Task: estimate the LDA result for a two-dimensional (2D) nanosheet of rhombohedral MoS2 (2-layer-thick film) (remark: doubtful).
Answer: ionization potential 5.57 eV
In the lab, MoS2 (2H monolayer, P63/mmc) shows an ionisation energy of 6.02 eV (monolayer, UPS).

Task: estimate the HSE06@PBE result for the (110) face of orthorhombic AlGaInP3 in No. 20 (thickness t = 15.9 Å).
Answer: ionization potential 5.56 eV

Q: What does r²SCAN give for the (110) surface of ThSiO4 in I41/amd (10.1 Å film)?
A: The ionization potential is 7.27 eV.

Task: estimate the PBE result for the (110) face of anatase TiO2 in No. 141 (thickness t = 6.7 Å).
Answer: ionization potential 6.50 eV
Experimentally, TiO2 (anatase, I41/amd) has an ionisation energy of 7.3 eV (valence band maximum relative to vacuum).

Q: What does PBE+D3(BJ) give for the (10-10) face of wurtzite BP in No. 186 (thickness t = 5.5 Å)?
A: The ionization potential is 5.43 eV.

Task: estimate the r²SCAN result for the (11-20) face of trigonal InBPAs in No. 156 (thickness t = 3.7 Å).
Answer: ionization potential 5.55 eV

Task: estimate the HSEsol result for a two-dimensional (2D) nanosheet of Hf4S4TeSe3 (remark: doubtful).
Answer: ionization potential 5.74 eV

Q: What does TPSS give for the (0001) face of akimotoite (MgSiO3) (thickness t = 9.1 Å)?
A: The ionization potential is 5.11 eV.

Task: estimate the r2SCAN0+D4 result for the (0001) face of alpha-quartz SiO2 (thickness t = 16.3 Å).
Answer: ionization potential 10.27 eV
When SiO2 (amorphous) is measured, the ionisation energy is 9.4 eV.

Task: estimate the rev-vdW-DF2 result for a two-dimensional (2D) nanosheet of tetragonal SnPbO2 in No. 99 (1L) (remark: doubtful).
Answer: ionization potential 4.52 eV

Q: What does PBE+D3 give for the (010) face of orthorhombic CdMg4O5 in No. 71 (thickness t = 6.5 Å)?
A: The ionization potential is 4.79 eV.

Task: estimate the PBE result for a neutral tungsten-site vacancy (V(W)) in a sheet of WSSe (36-atom host supercell) (remark: doubtful).
Answer: ionization potential 4.85 eV